Computed values

According to r2SCAN, AlInGa2O6 (R3) (on the lattice of ScInGa2O6) has a calculated E_g (direct) of 2.937 eV.
According to PBE+D3(BJ), Ga₄InAlAs₆ (Cm, #8) ((001)-plane biaxial strain: +3.6%) (remark: doubtful: the gap is so narrow that the bands may be crossed or inverted) has a calculated E_g (direct) of 0.225 eV.
According to HSEsol, TiHfS₂Se₂ (C2, #5) has a calculated E_g (direct) of 2.498 eV.
At the PBE level, CaCd2P2 (P-3m1) shows a calculated E_g (direct) of 0.971 eV. In experiments on it, the band gap is 1.58 eV (powder, photoluminescence).
According to HSEsol, InGaY2N4 (P-42m) has a calculated E_g (direct) of 1.527 eV.
At the PBE+D3(BJ) level, ordered Mg₀.₅Hg₀.₅I₂ (P-4m2, #115) ((001)-plane biaxial strain: +0.75%) shows a calculated E_g (direct) of 1.732 eV.
At the PBE+D3(BJ) level, ordered Mg₀.₅Zn₀.₅O (P3m1, #156) ((0001)-plane biaxial strain: +1.6%) shows a calculated E_g (direct) of 1.779 eV. When Mg0.5Zn0.5O (alloy, P63mc) is measured, the band gap is 4.5 eV (film).
At the HSEsol level, Hf₂BiNaO₆ (R3, #146) (pressure: 4 GPa) shows a calculated E_g (direct) of 4.174 eV.